* BaSnO2 (R3m): SevenNet-0 (machine-learned potential) (remark: without LO-TO splitting) highest Γ-point phonon frequency 441 cm^-1
* α-CsCl (Pm-3m), at a pressure of 1.5 GPa: GGA-PBEsol (remark: without LO-TO splitting) highest Γ-point phonon frequency 114 cm^-1; vs experimental value: CsCl (Pm-3m): highest zone-centre phonon = 101 cm⁻¹ (film, far-infrared transmission)
* GePbCSn (P3m1): PET-OMat-S (machine-learned potential) (remark: without LO-TO splitting) highest Γ-point phonon frequency 535 cm^-1
* InGaAl2O6 (R3): GGA-PBE (remark: without LO-TO splitting) highest Γ-point phonon frequency 659 cm^-1
* zinc-blende AlAs (F-43m), -1% biaxial strain in the (001) plane: GGA-PBE (remark: without LO-TO splitting) highest Γ-point phonon frequency 351 cm^-1; vs experimental value: unstrained AlAs (zinc blende, F-43m): highest zone-centre phonon = 363 cm⁻¹ (Raman)
* wurtzite GaN, +2.4% strain along the [1-100] axis, no transverse cell relaxation: GFN1-xTB (tight binding) (remark: without LO-TO splitting) highest Γ-point phonon frequency 451 cm^-1; vs experimental value: unstrained GaN (P63mc): highest zone-centre phonon = 692 cm⁻¹ (300 K, inelastic x-ray scattering)
* WMoSe4 (P-6m2), -1.2% (0001) biaxial strain: PET-OMAD-S+D3(BJ) (machine-learned potential) (remark: without LO-TO splitting) highest Γ-point phonon frequency 363 cm^-1
* Ge3Si5 (Pmm2), +4.5% biaxial strain in the (001) plane, other dimensions held: SevenNet-0 (machine-learned potential) (remark: without LO-TO splitting) highest Γ-point phonon frequency 367 cm^-1
* Pb4S3Se (Cmmm): GGA-PBE (remark: without LO-TO splitting) highest Γ-point phonon frequency 210 cm^-1
* Al3In (I4/mmm), +2% (001) biaxial strain: GGA-PBEsol (remark: doubtful: the k-mesh, or the interpolation on it, may be too coarse; without LO-TO splitting) highest Γ-point phonon frequency 253 cm^-1
* Sr6GeN2S (P4/mmm): PET-MAD-S 1.6 (machine-learned potential) (remark: without LO-TO splitting) highest Γ-point phonon frequency 456 cm^-1
* CsK (Pm-3m), -2% biaxial strain in the (001) plane: r²SCAN (remark: without LO-TO splitting) highest Γ-point phonon frequency 56 cm^-1